Simulation summary

- NaAgYInI$_{6}$ (R3), (0001) plane strained biaxially by +1%: DFT-r2SCAN (remark: without LO-TO splitting) highest zone-center phonon frequency 155 cm-1
- MgSrZn2O4 (I-42m): DFT-PBEsol static dielectric constant 10.5
- antiperovskite Ni$_{3}$ZnC, (001) plane strained biaxially by -0.8%: CHGNet 0.3.0 (machine-learned potential) lowest optical phonon at the zone centre (negative if imaginary) -52.67 cm⁻¹
- Na$_{2}$AcLuSe$_{4}$ (P2/m): DFT-HSE06 theoretical smallest direct gap 2.952 eV
- W$_{5}$Al (P4/mmm): WC density of states within about 0.2 eV of the Fermi level 1.002 states/eV per atom
- InVO$_{4}$ (F-43m): vdW-DF2 volume 28.5 Å³/atom; vs measured: InVO4 (Cmcm): volume = 13.53 Å³/atom (diffraction)
- BaMg$_{4}$Ge$_{3}$ (P4/mmm): DFT (LDA) density of states within about 0.2 eV of the Fermi level 0.184 states/eV per atom
- HfNbSe$_{2}$Te$_{2}$ (P-3m1): SCAN+rVV10 volume 25.9 Å³/atom